DFT results

| compound | symmetry | system | theory | remark | result | experimental value |
|---|---|---|---|---|---|---|
| monoclinic ordered Al<sub>1.5</sub>Ga<sub>0.5</sub>Se<sub>3</sub> | Cm, monoclinic | - | DFT-PBEsol | - | computed band gap 1.9 eV | - |
| cubic Ba<sub>2</sub>TiSnO<sub>6</sub> | Fm-3m, cubic | - | rigid-ion Morse (force field) | doubtful: the cell and its end members may not have kept one structure | energy of mixing from BaSnO3 and BaTiO3 in the Pm-3m structure -4.993 meV/atom | - |
| orthorhombic CaLaPt<sub>4</sub> | Immm, orthorhombic | - | HISS | - | density of states within about 0.2 eV of the Fermi level 0.665 states/eV per atom | - |
| orthorhombic MgPt<sub>5</sub> | Cmmm, orthorhombic | +1.5% [100] uniaxial strain, lateral dimensions fixed | mBEEF | - | computed band gap 0.0 eV | - |
| orthorhombic CaLaIrIn | Amm2, orthorhombic | - | hybrid DFT (HSE06) | - | density of states within about 0.2 eV of the Fermi level 0.505 states/eV per atom; mean Fermi velocity 4.423 10⁵ m/s; shear modulus (Hill average) 25.38 GPa; Young's modulus (Hill average) 66.12 GPa; Poisson's ratio (Hill average) 0.303; longitudinal speed of sound in a polycrystal 3.471 km/s | - |
| triclinic ordered Al<sub>0.75</sub>Ga<sub>0.25</sub>Se<sub>2</sub> | P1, triclinic | - | r²SCAN+D3(BJ) | - | formation energy -0.7 eV/atom | - |
| V4PdSi5 | P4/mmm | - | PET-MAD-S 1.6 (machine-learned potential) | - | formation energy -0.2 eV/atom | - |
| monoclinic CaGe<sub>4</sub>O<sub>9</sub> | C2, monoclinic | (010) biaxial strain, ε<sub>∥</sub> = +1%, ε<sub>⊥</sub> = 0 | DFT (r2SCAN) | - | lowest optical phonon at the zone centre (negative if imaginary) 101.6 cm⁻¹; mean electronic relative permittivity 3.280; long-wavelength refractive index (mean over directions) 1.811 | - |
| orthorhombic PbHg<sub>4</sub>Se<sub>5</sub> | Imm2, orthorhombic | - | DFT-PBEsol | - | hole mass (harmonic mean over directions) 1.700 m_e | - |
| rhombohedral LuH<sub>2</sub>Cl | R-3m, rhombohedral | using the LuH<sub>2</sub>Br cell parameters | optPBE-vdW | - | lowest optical phonon at the zone centre (negative if imaginary) 46.16 cm⁻¹ | - |
| BaSrZnAg | F-43m | - | DFT-PBEsol | - | elastic Debye temperature 179.4 K | - |
| orthorhombic Zn<sub>2</sub>HgS<sub>3</sub> | I2<sub>1</sub>2<sub>1</sub>2<sub>1</sub>, orthorhombic | - | DFT-PBEsol | doubtful: the gap is so narrow that the bands may be inverted | hole mass (harmonic mean over directions) 0.382 m_e | - |
| orthorhombic Al<sub>3</sub>As<sub>2</sub>Sb | Pmn2<sub>1</sub>, orthorhombic | - | DFT-PBEsol | - | bulk modulus 65 GPa | - |
| Hf2TaIr | P4/mmm | - | optPBE-vdW | - | formation energy -0.5 eV/atom | - |
| hexagonal ordered VSe<sub>1.5</sub>Te<sub>0.5</sub> | P-6m2, hexagonal | - | rVV10 | - | volume 22 Å³/atom | - |
| tetragonal LuNi<sub>2</sub>Si<sub>2</sub> | I4/mmm, tetragonal | under uniaxial strain of -1% in the [100] direction | DFT-PBEsol | - | density of states within about 0.2 eV of the Fermi level 0.622 states/eV per atom; energy relative to the unstrained cell 0.839 meV/atom; uniaxial stress, positive in tension -1.845 GPa | - |
| tetragonal LuY<sub>3</sub>Ag<sub>2</sub> | P4/mmm, tetragonal | - | rSCAN | - | volume 26 Å³/atom | - |
| RuNi3Al4 | P4/mmm | - | DFT (r2SCAN) | - | volume 12 Å³/atom | - |
| GaAl4N2As3 | R3m | -0.75% biaxial strain in the (0001) plane | PET-MAD-S 1.6 (machine-learned potential) | without LO-TO splitting | highest zone-center phonon 729 cm-1 | - |
| orthorhombic CaO<sub>2</sub> | Cmcm, orthorhombic | using the SrO<sub>2</sub> cell parameters | DFT (LDA) | without LO-TO splitting | highest zone-center phonon 875 cm-1 | - |
| tetragonal TiZn<sub>2</sub>Si | P4/mmm, tetragonal | (001) biaxial strain, ε<sub>∥</sub> = +2%, ε<sub>⊥</sub> = 0 | SOGGA | - | lowest optical phonon at the zone centre (negative if imaginary) 151.5 cm⁻¹ | - |
| trigonal BaLuO<sub>6</sub>I | P312, trigonal | - | MACE-MPA-0 (machine-learned potential) | without LO-TO splitting | highest zone-center phonon 664 cm-1 | - |
| Cr3Si-type Mo<sub>3</sub>Sn | - | - | HISS | - | density of states within about 0.2 eV of the Fermi level 0.462 states/eV per atom | - |
| orthorhombic GaAlB<sub>2</sub>Sb<sub>4</sub> | Amm2, orthorhombic | - | DFT (r2SCAN) | doubtful: the gap is so narrow that the bands may be crossed or inverted | computed band gap 0.1 eV | - |
| tetragonal LiTaN<sub>2</sub> | I-42d, tetragonal | - | PET-MAD-S 1.6+D3(BJ) (machine-learned potential) | - | bulk modulus 86 GPa | - |
| trigonal Hf<sub>2</sub>S | P-3m1, trigonal | - | r²SCAN+SOC | - | volume 19 Å³/atom | - |
| triclinic Co<sub>4</sub>As<sub>2</sub>P<sub>2</sub>SeS<sub>3</sub> | P1, triclinic | - | DFT (r2SCAN) | - | highest zone-centre vibration of the computed cell 437.8 cm⁻¹; energy of mixing from Co4P4SeS3 and Co4As4SeS3 in the R3 structure 3.059 meV/atom | - |
| monoclinic GaCl<sub>2</sub>I | C2/m, monoclinic | pressure: 3 GPa | HSE06+D3 | - | volume 28 Å³/atom | - |
| rhombohedral In<sub>7</sub>P<sub>4</sub>As<sub>3</sub> | R3m, rhombohedral | - | PET-OMAD-S (machine-learned potential) | - | bulk modulus 60 GPa | - |
| tetragonal GeSbO<sub>2</sub>I | I4mm, tetragonal | - | DFT (r2SCAN) | - | electron effective mass 0.28 m_e | - |
| SrNbNO2 | P4mm | +1.5% shear strain between [100] and [001] | hybrid DFT (HSE06) | - | computed smallest direct gap 3.349 eV | unstrained SrNbNO2 (alloy, I4/mcm): band gap = 1.9 eV (optical absorption edge) |
| orthorhombic SrHg<sub>2</sub>O<sub>3</sub> | Immm, orthorhombic | - | AM05 | doubtful: it includes the strain energy of another functional's geometry | formation energy -1.0 eV/atom | - |